{"compound": "Na7Pr16MnRu7SiO48", "space_group": "P-1, No. 2", "method": "r2SCAN+U", "remark": "4f moments left out; the magnetic order is undecided", "maximum local magnetic moment [μB]": 3.25, "μ_0M_s [T]": 0.02, "FM stabilisation energy against the most favourable competing order [meV per magnetic atom]": -5}
{"compound": "V4Mn3Al", "space_group": "Im-3m, No. 229", "method": "r²SCAN", "maximum local magnetic moment [μB]": 2.86, "μ_0M_s [T]": 0.09, "absolute value of the spin polarization at EF [%]": 49}
{"compound": "YSc2Co12Ga3", "space_group": "P6/mmm", "method": "r²SCAN", "maximum local magnetic moment [μB]": 1.77, "μ_0M_s [T]": 0.00, "absolute value of the spin polarization at EF [%]": 0.00, "FM stabilisation energy against the most favourable competing order [meV per magnetic atom]": -17}
{"compound": "Sc6IrO12", "space_group": "R-3, No. 148", "method": "r²SCAN", "maximum local magnetic moment [μB]": 1.18, "μ_0M_s [T]": 0.00, "FM stabilisation energy against the most favourable competing order [meV per magnetic atom]": -4}
{"compound": "Ni3Al4O9", "space_group": "Cm", "method": "r²SCAN", "maximum local magnetic moment [μB]": 1.62, "μ_0M_s [T]": 0.00, "FM stabilisation energy against the most favourable competing order [meV per magnetic atom]": -88}
{"compound": "Ti2PbBi", "space_group": "C2", "method": "r²SCAN", "maximum local magnetic moment [μB]": 0.77, "μ_0M_s [T]": 0.00, "absolute value of the spin polarization at EF [%]": 0.00, "FM stabilisation energy against the most favourable competing order [meV per magnetic atom]": -31}
{"compound": "Ba32Y15AgO48F16", "space_group": "Cm", "method": "r²SCAN", "maximum local magnetic moment [μB]": 0.65, "μ_0M_s [T]": 0.01}
{"compound": "Cs12Ag5CuSnTa5Te20Se4", "space_group": "F222, No. 22", "method": "r2SCAN+rVV10", "maximum local magnetic moment [μB]": 0.37, "μ_0M_s [T]": 0.00, "FM stabilisation energy against the most favourable competing order [meV per magnetic atom]": -2}
{"compound": "Ag2BiCu4O8", "space_group": "P2/m, No. 10", "method": "r²SCAN", "maximum local magnetic moment [μB]": 0.52, "μ_0M_s [T]": 0.00, "absolute value of the spin polarization at EF [%]": 0.00, "FM stabilisation energy against the most favourable competing order [meV per magnetic atom]": -12}
{"compound": "CdCoO2", "space_group": "R-3m, No. 166", "method": "r²SCAN", "maximum local magnetic moment [μB]": 2.57, "μ_0M_s [T]": 0.00, "absolute value of the spin polarization at EF [%]": 0.00, "FM stabilisation energy against the most favourable competing order [meV per magnetic atom]": -8.2}
{"compound": "AgBi2O6", "space_group": "C2/m, No. 12", "method": "r²SCAN", "maximum local magnetic moment [μB]": 0.41, "μ_0M_s [T]": 0.00, "FM stabilisation energy against the most favourable competing order [meV per magnetic atom]": -33}
{"compound": "CaCo3V4O12", "space_group": "P1, No. 1", "method": "r2SCAN+U", "remark": "the magnetic order is undecided", "maximum local magnetic moment [μB]": 2.55, "μ_0M_s [T]": 0.00, "FM stabilisation energy against the most favourable competing order [meV per magnetic atom]": -2}
{"compound": "YNi3", "space_group": "I-42d, No. 122", "method": "r²SCAN", "maximum local magnetic moment [μB]": 0.64, "μ_0M_s [T]": 0.14, "absolute value of the spin polarization at EF [%]": 45, "FM stabilisation energy against the most favourable competing order [meV per magnetic atom]": 72, "expt.": "YNi3 (R-3m): ordered moment = 0.065 μB (for Ni, neutron diffraction), saturation moment per atom = 0.03 μB (magnetic measurement)"}
{"compound": "NaLiSr4Co16Al12Si4", "space_group": "P4/mmm, No. 123", "method": "r²SCAN", "maximum local magnetic moment [μB]": 0.56, "μ_0M_s [T]": 0.00, "absolute value of the spin polarization at EF [%]": 0.00, "FM stabilisation energy against the most favourable competing order [meV per magnetic atom]": -4}
{"compound": "Ba2MnO3", "space_group": "Pnma", "method": "r2SCAN+U", "maximum local magnetic moment [μB]": 3.94, "μ_0M_s [T]": 0.00, "FM stabilisation energy against the most favourable competing order [meV per magnetic atom]": -27.3}
{"compound": "CoMnS2", "space_group": "I-42d", "method": "r²SCAN", "maximum local magnetic moment [μB]": 4.06, "μ_0M_s [T]": 0.30, "FM stabilisation energy against the most favourable competing order [meV per magnetic atom]": -249}
{"compound": "La4Pd3O10", "space_group": "C2/m", "method": "r²SCAN", "maximum local magnetic moment [μB]": 0.36, "μ_0M_s [T]": 0.05, "absolute value of the spin polarization at EF [%]": 72, "FM stabilisation energy against the most favourable competing order [meV per magnetic atom]": 74}
{"compound": "Pb12Ti11TcO35F", "space_group": "Fmm2, No. 42", "method": "r²SCAN", "maximum local magnetic moment [μB]": 2.20, "μ_0M_s [T]": 0.00, "FM stabilisation energy against the most favourable competing order [meV per magnetic atom]": -4}
{"compound": "LiCo2O4 spinel", "method": "r²SCAN", "maximum local magnetic moment [μB]": 0.37, "μ_0M_s [T]": 0.19, "absolute value of the spin polarization at EF [%]": 100, "FM stabilisation energy against the most favourable competing order [meV per magnetic atom]": 12}
{"compound": "Ba2NbSi2", "space_group": "Ibam, No. 72", "method": "r2SCAN+rVV10", "maximum local magnetic moment [μB]": 0.60, "μ_0M_s [T]": 0.00, "absolute value of the spin polarization at EF [%]": 0.00, "FM stabilisation energy against the most favourable competing order [meV per magnetic atom]": -5}
{"compound": "Nb2CoSi2", "space_group": "C2/m", "method": "r²SCAN", "maximum local magnetic moment [μB]": 0.71, "μ_0M_s [T]": 0.00, "absolute value of the spin polarization at EF [%]": 0.00, "FM stabilisation energy against the most favourable competing order [meV per magnetic atom]": -15}
{"compound": "YHg2", "space_group": "P6/mmm, No. 191", "method": "r²SCAN", "maximum local magnetic moment [μB]": 0.14, "μ_0M_s [T]": 0.04, "absolute value of the spin polarization at EF [%]": 31, "FM stabilisation energy against the most favourable competing order [meV per magnetic atom]": 11}
{"compound": "Ba12Ru3O17", "space_group": "Immm, No. 71", "method": "r²SCAN", "maximum local magnetic moment [μB]": 1.47, "μ_0M_s [T]": 0.00, "absolute value of the spin polarization at EF [%]": 96}
{"compound": "ScMg5", "space_group": "P3m1, No. 156", "method": "r²SCAN", "remark": "the magnetic order is undecided", "maximum local magnetic moment [μB]": 0.14, "μ_0M_s [T]": 0.02, "absolute value of the spin polarization at EF [%]": 4}
{"compound": "La3GdW6O24", "space_group": "P1", "method": "r²SCAN", "remark": "the magnetic order is undecided", "maximum local magnetic moment [μB]": 6.88, "μ_0M_s [T]": 0.16, "FM stabilisation energy against the most favourable competing order [meV per magnetic atom]": 0.0}
{"compound": "Mn3CoAs3", "space_group": "Pnma", "method": "r²SCAN", "maximum local magnetic moment [μB]": 3.79, "μ_0M_s [T]": 1.28, "absolute value of the spin polarization at EF [%]": 4, "FM stabilisation energy against the most favourable competing order [meV per magnetic atom]": 53}
{"compound": "NiNb7V7AsO32", "space_group": "P1, No. 1", "method": "r2SCAN+U", "maximum local magnetic moment [μB]": 1.66, "μ_0M_s [T]": 0.02, "FM stabilisation energy against the most favourable competing order [meV per magnetic atom]": -2}
{"compound": "CuCdGeO4", "space_group": "P21/c", "method": "HSE06", "remark": "the magnetic order is undecided", "maximum local magnetic moment [μB]": 0.76, "μ_0M_s [T]": 0.00, "FM stabilisation energy against the most favourable competing order [meV per magnetic atom]": 0.0}
{"compound": "Ba8Y4CuW3O24", "space_group": "I4/mmm, No. 139", "method": "r2SCAN+U", "maximum local magnetic moment [μB]": 0.71, "μ_0M_s [T]": 0.00, "FM stabilisation energy against the most favourable competing order [meV per magnetic atom]": -8}
{"compound": "ScHfN", "space_group": "R3m, No. 160", "method": "r²SCAN", "remark": "the magnetic order is undecided", "maximum local magnetic moment [μB]": 0.12, "μ_0M_s [T]": 0.03, "absolute value of the spin polarization at EF [%]": 42}
{"compound": "Sr24AgSi7O8", "space_group": "Pm, No. 6", "method": "r2SCAN+rVV10", "maximum local magnetic moment [μB]": 0.21, "μ_0M_s [T]": 0.00, "FM stabilisation energy against the most favourable competing order [meV per magnetic atom]": -48}
{"compound": "Ba4Mn4SbO3(PO4)(P2O7)3", "space_group": "P1, No. 1", "method": "r2SCAN+U", "maximum local magnetic moment [μB]": 4.24, "μ_0M_s [T]": 0.00, "FM stabilisation energy against the most favourable competing order [meV per magnetic atom]": -3}